{"compound": "monoclinic Co2Os", "space_group": "C2/c", "method": "PET-OMat-S (machine-learned potential)", "average volume per atom [Å^3/atom]": 11.7}
{"compound": "rhombohedral InAlO3", "space_group": "R3m", "system": "Vac_{In}^{×}, simulation box of 35 atoms", "method": "PBE", "mean radial displacement of the defect's first coordination shell (positive outward) [Å]": 0.244, "largest displacement magnitude among host-lattice atoms [Å]": 0.302}
{"compound": "orthorhombic PtNiCu2", "space_group": "Pmm2", "system": "(110) surface plane, 6.3-Å-thick slab", "method": "PBEsol", "mean nearest-neighbour (NN) spacing [Å]": 2.512, "vertical distance between the film's topmost and bottommost nuclei [Å]": 4.271, "shortest nearest-neighbor distance [Å]": 2.470}
{"compound": "Zr2In3Al3", "space_group": "P-4m2", "system": "neutral Al-on-In antisite (next to 4 Al, 4 In and 4 Zr), 32-atom cell", "method": "LDA", "density of states N(E) averaged over approximately E_F ± 0.4 eV [states/eV per atom]": 0.482}
{"compound": "MoNiSi", "space_group": "F-43m", "system": "(110) surface, 9.9 Å film", "method": "AM05", "magnetization M [Bohr magnetons per atom]": 0.28}
{"compound": "delta-gallium monoselenide", "space_group": "P6_3mc", "method": "PBE0@PBE", "calculated lowest direct bandgap [eV]": 2.350, "experiment": "GaSe (P63mc): band gap 3.0 eV (film, 2 layers, 77 K, scanning tunnelling spectroscopy)"}
{"compound": "monoclinic Cd2MgZnS3Te", "space_group": "Pm", "system": "Cd_{Zn}^{×}, 32 atoms per supercell, pure elements as reference", "method": "r²SCAN+SOC", "remark": "doubtful: it includes the strain energy of another functional's geometry", "defect formation energy [eV]": 0.37}
{"compound": "rhombohedral GeSiCSn", "space_group": "R3m", "system": "(11-20) surface plane, 7.5-Å-thick slab", "method": "PBEsol", "ionization potential [eV]": 4.54}
{"compound": "Pt4S2Se3Te3", "space_group": "P3m1", "system": "Sb substituting for Te (site 2 of 3), 1 in 9", "method": "PBE+D3(BJ)", "density of states N(E) averaged over approximately E_F ± 0.4 eV [states/eV per atom]": 0.304}
{"compound": "tetragonal TaNiAl2", "space_group": "I-4m2", "system": "(100) surface plane, 9.4-Å-thick slab", "method": "PBE", "remark": "doubtful: it includes the strain energy of another functional's geometry", "γ_surf [J/m2]": 1.88}
{"compound": "trigonal LiCaGaAs2", "space_group": "P3m1", "system": "(11-20) surface plane, 8.3-Å-thick slab", "method": "revPBE+D3(BJ)", "electron affinity χ [eV]": 3.30}
{"compound": "beta-trisilicon tetranitride", "space_group": "P6_3/m", "system": "(0001) surface plane, 4.4-Å-thick slab", "method": "PBE0@PBE", "calculated bandgap [eV]": 3.41, "experiment": "bulk Si3N4 (amorphous): band gap 5.0 eV (298 K)"}
{"compound": "orthorhombic MgSiN2", "space_group": "Pna21", "system": "(010) surface, 6.5 Å film", "method": "PET-OMat-S (machine-learned potential)", "γ_surf [J/m2]": 1.93}
{"compound": "trigonal ordered CdSe0.5Te0.5", "space_group": "P3m1", "system": "(11-20) surface plane, 4.5-Å-thick slab", "method": "HSE06", "calculated lowest direct bandgap [eV]": 2.948}
{"compound": "zincblende gallium monophosphide", "system": "(110) surface plane, 3.8-Å-thick slab", "method": "PBE+SOC", "electron affinity χ [eV]": 3.74, "experiment": "electron affinity 3.74 eV ((110) face, photoemission ionisation energy less the band gap)"}
{"compound": "monoclinic WMoSSe3", "space_group": "Cm", "system": "2D sheet, 1 layer thick", "method": "r²SCAN+D3(BJ)", "cleaving energy [J/m2]": 0.44}